First-principles data

Formula & Symmetry & System & Method & Remark & Result & measured \\
\hline
PSeCl & P2$_{1}$/m, No. 11 & - & RPA@r²SCAN & doubtful: it includes the strain energy of another functional's geometry & formation energy -0.17 eV per atom & - \\
Nb3Al & P4/mmm & +3% shear strain between [110] and [001] & r²SCAN-L & doubtful & mean Fermi velocity 3.307 10⁵ m/s & - \\
Ba$_{2}$ZrS$_{2}$Te$_{2}$ & I4/mmm, No. 139 & -3% uniaxial strain along [001] & PBE0-1/3 & - & calculated band gap 1.65 eV & - \\
PbSnS$_{2}$ & Amm2, No. 38 & +1% biaxial strain in the (001) plane & GW (G0W0 from r²SCAN) & - & calculated band gap 1.05 eV & unstrained PbSnS2 (Pnma): optical gap = 1.05 eV \\
ordered Hg$_{0.125}$Zn$_{0.875}$S$_{0.875}$Se$_{0.125}$ & P3m1, No. 156 & - & PET-MAD-S 1.6 (machine-learned potential) & - & shear modulus (Hill average) 29.71 GPa; Young's modulus (Hill average) 78.09 GPa; elastic constant C11 109.6 GPa; elastic constant C12 52.52 GPa; elastic constant C13 42.87 GPa; elastic constant C33 136.0 GPa & - \\
SbNS$_{2}$F$_{6}$ & C2/m, No. 12 & at 4 GPa & HSE06+D3 & doubtful: two programs disagree under rev-vdW-DF2 & lattice constant b 6.092 Å; shortest distance from N to its first shell of neighbours 1.469 Å; longest distance from N to its first shell of neighbours 1.469 Å & SbNS2F6 (C2/m): a = 9.74, b = 6.644, c = 5.334 Å (single crystal, 183.2 K, single-crystal X-ray diffraction, on the paper's own axes) \\
Hf2FeN & P63/mmc & - & r²SCAN & - & density of states within about 0.2 eV of the Fermi level 0.371 states/eV per atom; spin polarisation near the Fermi level 25.13 %; largest spin moment on one atom 2.067 μB & - \\
HgZnSeTe & Cc & - & r²SCAN & - & volume 28.7 Å³ per atom & - \\
Y$_{2}$ZnIn & Imm2, No. 44 & - & LDA & - & density of states within about 0.2 eV of the Fermi level 0.856 states/eV per atom; mean Fermi velocity 2.780 10⁵ m/s & - \\
carbon disulfide & Pa$\bar{3}$, No. 205 & -1.6% biaxial strain in the (001) plane & SevenNet-l3i5+D3(BJ) (machine-learned potential) & - & energy relative to the unstrained cell -0.044 meV/atom; mean in-plane stress, positive in tension 0.061 GPa & - \\
Pb$_{6}$STe$_{5}$ & C2/m, No. 12 & -1% biaxial strain in the (010) plane & PBEsol & - & electron effective mass 0.12 electron masses & - \\
CuAlSSe & P1, No. 1 & P1 order with 58% unlike pairs & PBEsol & doubtful: it relaxed to a cell whose proportions differ from the given one's by over 8% & energy relative to the I212121 order 0.054 meV/atom & - \\
Ti$_{2}$Cu$_{3}$ & I4/mmm, No. 139 & -0.5% biaxial strain in the (001) plane & HSE06 & doubtful: the k-mesh, or the interpolation on it, may be too coarse & magnetic moment 0.30 μB per atom & - \\
ZnPbHg$_{6}$Te$_{8}$ & Pm, No. 6 & - & PET-OMAD-S (machine-learned potential) & - & formation energy -0.15 eV per atom & - \\
C$_{7}$H$_{8}$O$_{2}$Te & P$\bar{1}$, No. 2 & at 1 GPa & HSE06+D3(BJ) & - & electron effective mass 1.84 electron masses & - \\
NaBrF & I4/mmm & on the lattice of NaClF & HSE06 & - & calculated smallest direct gap 2.250 eV; hole mass (harmonic mean over directions) 0.956 m_e & - \\
ordered Ga$_{0.375}$Al$_{0.625}$P$_{0.875}$As$_{0.125}$ & R3m, No. 160 & - & PBEsol & - & calculated band gap 1.29 eV & - \\
HfZrZn4 & Immm & - & r²SCAN & - & density of states within about 0.2 eV of the Fermi level 0.602 states/eV per atom & - \\
C$_{2}$H$_{7}$N$_{3}$O$_{2}$ & P$\bar{1}$, No. 2 & at 2 GPa & rVV10 & doubtful: two programs disagree under rVV10 & hole mass (harmonic mean over directions) 3.042 m_e & - \\
Co$_{3}$AgCu$_{2}$Au$_{2}$ & R3m, No. 160 & - & SevenNet-0 (machine-learned potential) & - & volume 14.2 Å³ per atom & - \\
calcium nickel nitride & P4/mmm, No. 123 & - & PBEsol & - & elastic constant C13 35.26 GPa; elastic constant C33 534.2 GPa; elastic constant C44 30.82 GPa; Poisson's ratio (Hill average) 0.272; longitudinal speed of sound in a polycrystal 6.655 km/s; transverse speed of sound in a polycrystal 3.724 km/s & - \\
URhAl & P$\bar{6}$2m, No. 189 & +2.25% uniaxial strain along [0001], other dimensions held & PBEsol & - & density of states within about 0.2 eV of the Fermi level 1.700 states/eV per atom; spin polarisation near the Fermi level 51.81 %; largest spin moment on one atom 1.638 μB; energy relative to the unstrained cell 6.289 meV/atom; uniaxial stress, positive in tension 4.968 GPa & unstrained URhAl (ZrNiAl type, P-62m): ordered moment = 0.94 μB (for U, polarized neutron diffraction) \\
Ta$_{5}$Au$_{7}$ & C2/m, No. 12 & on the lattice of V5Au7 & PBEsol & - & calculated band gap 0.00 eV & - \\
scandium(III) selenide & Pnma, No. 62 & - & r²SCAN+rVV10 & - & hole mass (harmonic mean over directions) 0.542 m_e; median energy of the optical transitions 3.744 eV & - \\